Calculated properties

Q: What does PBEsol give for Mg2LiGaS4 (I-42m)?
A: The volume per atom is 21.2 Å^3/atom.

Q: What does PBEsol give for In2Al2As3P (Amm2)?
A: The volume per atom is 24.6 Å^3/atom.

Task: estimate the HSE06 result for Mg3ZnO2S2 (C2).
Answer: computed bandgap 3.46 eV

Q: What does MS2 give for InGaSe2 (R-3m) (remark: doubtful: it includes the strain energy of another functional's geometry)?
A: The formation energy is -0.39 eV atom⁻¹.

Q: What does r²SCAN+D3(BJ) give for Mg2WAu3 (P4/mmm)?
A: The mean density of states in a window of roughly ±0.2 eV centred on E_F is 0.410 states/eV per atom.

Q: What does LDA give for ZnHgTi2O6 (R3) (under uniaxial strain of +1.2% in the [0001] direction)?
A: The strain energy per atom is 0.806 meV per atom and the tension-positive uniaxial stress is 1.984 GPa.

Task: estimate the r²SCAN+rVV10 result for TiMoS3Se (P3m1) (under uniaxial strain of +2.25% in the [11-20] direction).
Answer: mean density of states in a window of roughly ±0.2 eV centred on E_F 0.354 states/eV per atom

Q: What does HSE06 give for CrB-type nickel monoboride (under uniaxial strain of -3% in the [010] direction)?
A: The volume per atom is 7.7 Å^3/atom.
As measured, unstrained NiB (Cmcm) has a volume of 8.02 Å³/atom (diffraction).

Task: estimate the EAM (force field) result for ZrTa7 (P4/mmm).
Answer: C44 78.07 GPa, Hill-averaged Poisson ratio 0.342, v_L (polycrystal) 4.226 km/s, v_t (polycrystal) 2.073 km/s and elastic Debye temperature θ_D 261.9 K

Q: What does LDA give for PbCdSn2Te4 (C2/m)?
A: The formation energy is -0.27 eV atom⁻¹.

Task: estimate the PBEsol result for RuGaGe (F-43m).
Answer: elastic Debye temperature θ_D 216.4 K

Q: What does optB88-vdW give for VPd6In (P4/mmm)?
A: The net spin moment is 0.10 Bohr magnetons per atom.

Q: What does LDA give for Ti3Co2Ni3 (P-62m)?
A: The computed bandgap is 0.00 eV.

Q: What does r2SCAN give for W3Ti (Fm-3m)?
A: The electron-phonon interaction constant lambda is 0.369 and the average distance an electron travels between collisions at room temperature is 9.403 nm.

Q: What does r2SCAN give for BaCaAg2Sn2 (Imm2)?
A: The formation energy is -0.56 eV atom⁻¹.

Task: estimate the MACE-MPA-0 (machine-learned potential) result for Nb2WAu2 (I4/mmm).
Answer: lowest ω_opt(Γ) (< 0 if imaginary) 79.00 1/cm

Q: What does r2SCAN give for Ge3SiO8 (Pmmm)?
A: The computed lowest direct bandgap is 3.189 eV.

Task: estimate the WC result for AuLi (I4_1/amd).
Answer: mean density of states in a window of roughly ±0.2 eV centred on E_F 0.276 states/eV per atom and ⟨v_F⟩ 8.801 10⁵ m/s

Q: What does r²SCAN+SOC give for Ti3ZnAlIn (I4/mmm) (remark: doubtful: it includes the strain energy of another functional's geometry)?
A: The mixing enthalpy with respect to P4/mmm Ti3ZnAl2 and P4/mmm Ti3ZnIn2 is 12.72 meV per atom.

Q: What does r2SCAN give for CdZn6S7 (R3m)?
A: The static relative permittivity is 8.7.

Task: estimate the WC result for RhPt3 (Pm-3m) (remark: doubtful).
Answer: ⟨v_F⟩ 3.129 10⁵ m/s

Task: estimate the PBEsol result for Rb2PbZnF6 (Fm-3m).
Answer: volume per atom 17.4 Å^3/atom

Task: estimate the PET-OMAD-S (machine-learned potential) result for Al3BPAsSb2 (Amm2).
Answer: lowest ω_opt(Γ) (< 0 if imaginary) 40.52 1/cm

Task: estimate the PBEsol result for LaCuSi2 (R-3m).
Answer: formation energy -0.54 eV atom⁻¹

Q: What does HSE06 give for HgZn4Te5 (R3m) (uniaxially strained by +3% along [1-100], zero transverse strain)?
A: The computed lowest direct bandgap is 1.123 eV, the strain energy per atom is 6.392 meV per atom and the tension-positive uniaxial stress is 2.210 GPa.

Task: estimate the optB88-vdW result for LuBr2Cl (P1).
Answer: volume per atom 31.5 Å^3/atom

Task: estimate the MS1 result for Sb2Te2Se (P2_1/m).
Answer: volume per atom 31.3 Å^3/atom
As measured, Sb2Te2Se (R-3m) has a volume of 30.32 Å³/atom (302 K, diffraction).

Task: estimate the optB88-vdW result for CaReF6 (R-3).
Answer: computed bandgap 1.58 eV

Task: estimate the HSE06 result for KAgO2 (C2/c).
Answer: mass density 3.697 g/cm3, average nearest-neighbor distance ⟨d_NN⟩ 2.168 Å, lattice parameter a 6.811 Å, cell length b 8.656 Å, unit-cell parameter c 5.788 Å and cell angle beta (conventional cell) 109.6 degrees

Task: estimate the PET-OMAD-S (machine-learned potential) result for Sc2CuSi2 (P4/mbm).
Answer: formation energy -0.75 eV atom⁻¹

Q: What does HSE06 give for V6Mo3Al2Zn (Immm)?
A: The v_L (polycrystal) is 6.312 km/s, the v_t (polycrystal) is 2.914 km/s and the elastic Debye temperature θ_D is 406.4 K.

Task: estimate the PBEsol result for Y4ZnAl3 (P4/mmm) (remark: without LO-TO splitting).
Answer: top zone-centre optical mode 277 1/cm